Computed values

DFT-HSE06 run on In₂HgCu₂S₅ (Cm) finished: average volume per atom = 22.4 Å3/atom
DFT-r2SCAN run on Hf₆RbN₇ (R3m) finished: average volume per atom = 12.8 Å3/atom
DFT-r2SCAN run on Al₆Mg₄O₁₂S (I-43m) finished: average volume per atom = 13.6 Å3/atom
r2SCAN+U run on rhombohedral NiLaO₃ finished: average volume per atom = 11.4 Å3/atom; vs expt.: volume 11.25 Å³/atom (diffraction)
DFT-r2SCAN run on NaBO₂ (R-3c) finished: average volume per atom = 10.7 Å3/atom; vs expt.: volume 11.08 Å³/atom (diffraction)
DFT-r2SCAN run on MgO₂H₂ (Fd-3m) finished: average volume per atom = 9.1 Å3/atom; vs expt.: MgO2H2 (P-3m1): volume 8.20 Å³/atom (diffraction)
r2SCAN+rVV10 run on CdMg₂O₃ (P-3m1) finished: average volume per atom = 10.4 Å3/atom
r2SCAN+rVV10 run on LiAlTe2 (P-4m2) finished: average volume per atom = 29.3 Å3/atom
DFT-r2SCAN run on NiV (Pmm2) finished: average volume per atom = 11.9 Å3/atom
DFT-r2SCAN run on TlTaF8 (P-1) finished: average volume per atom = 18.0 Å3/atom
r2SCAN+rVV10 run on Sc₂Ge₃Cl₁₂ (P31m) finished: average volume per atom = 26.5 Å3/atom
DFT-HSE06 run on MgBi₂O₄ (P4₂/mbc) finished: average volume per atom = 16.3 Å3/atom
DFT-r2SCAN run on Al₂InN₃ (Cmc2₁) finished: average volume per atom = 11.9 Å3/atom
DFT-r2SCAN run on Zn₂KH₅ (Pnma) finished: average volume per atom = 14.5 Å3/atom
DFT-r2SCAN run on Mn3FeCo4As2 (I4/mmm) finished: average volume per atom = 13.2 Å3/atom
r2SCAN+D4 run on TaSe₅ (Cmcm) finished: average volume per atom = 25.1 Å3/atom
DFT-r2SCAN run on Sc₂CO (R-3m) finished: average volume per atom = 12.0 Å3/atom
r2SCAN+rVV10 run on ordered In₀.₇₅Ga₀.₂₅Sb (P-43m) finished: average volume per atom = 33.0 Å3/atom
DFT-r2SCAN run on Mg₂AlO₅B (Pbam) finished: average volume per atom = 8.9 Å3/atom
r2SCAN+rVV10 run on BaThSb2 (R-3m) finished: average volume per atom = 37.5 Å3/atom
DFT-r2SCAN run on Re₃RuNi₂O₁₂ (Cmmm) finished: average volume per atom = 10.6 Å3/atom
DFT-r2SCAN run on tulameenite (CuPt₂Fe) finished: average volume per atom = 13.7 Å3/atom
DFT-r2SCAN run on CsMg₂B₅F₂₀ (R3m) finished: average volume per atom = 13.4 Å3/atom
DFT-r2SCAN run on YBiAl2O6 (Pmn21) finished: average volume per atom = 10.5 Å3/atom